Computed values

compound & symmetry & case & functional & average volume per atom [Å^3/atom] & measured \\
\hline
AcCuBi$_2$ & P4/nmm & - & PBEsol & 27.5 & - \\
Ba2TaNbO6 & Fm-3m & - & r2SCAN & 13.8 & - \\
Sc(SO4)Cl & Pnma & - & r²SCAN+rVV10 & 15.6 & - \\
ordered K$_{2.5}$Li$_{0.5}$Sb & P6$_3$/mmc & - & r2SCAN & 40.8 & - \\
BaAu$_2$As$_4$ & I4/mmm & nonmagnetic calculation & r2SCAN & 25.9 & - \\
LiTh$_2$AlSi$_2$ & Imm2 & - & r2SCAN & 21.5 & - \\
ordered Cs$_{0.5}$Rb$_{0.5}$Br$_{2.5}$Cl$_{0.5}$ & P2$_1$ & - & r²SCAN+rVV10 & 36.5 & - \\
Sr$_2$PbMoO$_6$ & C2/m & - & r2SCAN & 15.0 & - \\
RbCuBr$_2$ & P4$_2$/m & - & r²SCAN+rVV10 & 37.8 & - \\
zincospiroffite (Zn$_2$Te$_3$O$_8$) & - & - & HSE06 & 15.2 & volume 14.82 Å³/atom (diffraction) \\
potassium tetraiodopalladate & P4/mmm & - & r²SCAN+rVV10 & 40.5 & - \\
ZnSb$_2$ & Pna2$_1$ & - & r²SCAN+rVV10 & 30.6 & - \\
ThFe$_2$P$_2$ & I4/mmm & - & r2SCAN & 15.3 & - \\
HfMoSe4 & Pm & - & r²SCAN+rVV10 & 22.4 & - \\
Th$_2$BP & R-3m & - & r2SCAN & 23.8 & - \\
HgIF & Cmc2$_1$ & - & r²SCAN+D4 & 27.7 & - \\